compound	symmetry	case	theory	volume [Å³ per atom]	measured
Au3Ag2Zn	Cmmm	-1.5% uniaxial strain along [100]	DFT-PBEsol	16.3	-
PbHg6Te7	R3m	-	DFT-PBEsol	36.2	-
potarite (PdHg)	P4/mmm	-	DFT-PBEsol	17.1	volume 16.95 Å³/atom (diffraction)
monoclinic SrCaN₄	C2	P = 6 GPa	PET-OMAD-S (machine-learned potential)	12.7	-
Si	C2/m	-	PET-OMat-S (machine-learned potential)	21.9	Si (Fd-3m): volume 20.02 Å³/atom (diffraction)
rhombohedral Ba₃Sc₄O₉	R3̄	-	rigid-ion Morse (force field)	14.6	-
Sn2Ge6Se6TeS	Imm2	-	PET-OMat-S (machine-learned potential)	24.9	-
tetragonal CoPd₄Ni₂Cu	P4mm	ε_biax = -1% in the (001) plane	SevenNet-0 (machine-learned potential)	13.5	-
MgCd4S3Te2	R3m	-3% uniaxial strain along [0001]	DFT-PBEsol	27.8	-
orthorhombic BNH₅Br	Cmc2₁	-	rev-vdW-DF2	10.7	-
monoclinic C₁₈H₈N₄Te₂	C2/m	ε_biax = +2% in the (001) plane	HSE06+D3(BJ)	11.2	-
tetragonal CrRu₂ZnN	P4/mmm	-	SevenNet-0 (machine-learned potential)	12.7	-